Computed values

## In2Ga2SSe3 [P3m1, #156], external pressure of 2 GPa
HSE06@PBE results
calculated lowest direct band-gap energy E_dir: 1.303 eV

## Y2InN3 [P-3m1], -2% uniaxial strain along [0001]
HSE06@PBE results
calculated lowest direct band-gap energy E_dir: 2.000 eV

## W3MoS8 [Pmm2, #25], under biaxial strain of -1.2% in the (010) plane
GW (G₀W₀@PBE) results
calculated lowest direct band-gap energy E_dir: 1.779 eV
expt.: Mo0.25W0.75S2 (alloy, P63/mmc): band gap 2.27 eV (1 layer, 300 K, scanning tunnelling spectroscopy)

## ZnSnS2 [Imma, #74]
optB88-vdW results
remark: doubtful: the gap is so narrow that the bands may be crossed or inverted
calculated lowest direct band-gap energy E_dir: 0.464 eV

## HfSnS2Se2, isolated sheet
DFT-HSE06 results
remark: doubtful: the gap is so narrow that the bands may be crossed or inverted
calculated lowest direct band-gap energy E_dir: 0.917 eV

## bismuth monobromide [C2/m, #12], using the BiI cell parameters
r2SCAN0 results
calculated lowest direct band-gap energy E_dir: 1.908 eV

## HZO [Cmmm, #65]
mBJ results
calculated lowest direct band-gap energy E_dir: 4.634 eV

## GeBi2Te4, sheet, +1% biaxial strain in its plane
DFT-PBE results
calculated lowest direct band-gap energy E_dir: 0.524 eV

## Al2SeS [P-6m2], -1.5% biaxial strain in the (0001) plane
DFT-HSE06 results
calculated lowest direct band-gap energy E_dir: 3.076 eV

## Sr2HfSnO6 [P4/mmm, #123], external pressure of 10 GPa
GLLB-SC results
calculated lowest direct band-gap energy E_dir: 6.235 eV

## double perovskite Cs2AgInF6 [Fm-3m]
PBEsol+D3 results
calculated lowest direct band-gap energy E_dir: 1.861 eV

## magnesium sulfide [P63mc, #186], under uniaxial strain of -1.5% in the [1-100] direction, other dimensions fixed
HSE06@PBE results
calculated lowest direct band-gap energy E_dir: 4.446 eV

## β-GaS [P63/mmc], +1.6% biaxial strain in the (0001) plane
HSE06@PBE results
calculated lowest direct band-gap energy E_dir: 2.115 eV
expt.: unstrained GaS (P63/mmc): smallest direct gap 2.92 eV (modulated reflectance at room temperature)

## Ge3Si11 [Imm2], at 6 GPa
WC results
calculated lowest direct band-gap energy E_dir: 0.260 eV

## InGa2AlAs4 [Cm], -0.75% uniaxial strain along [001]
DFT-HSE06 results
calculated lowest direct band-gap energy E_dir: 1.557 eV

## gallium telluride, isolated sheet
DFT-HSE06 results
calculated lowest direct band-gap energy E_dir: 2.758 eV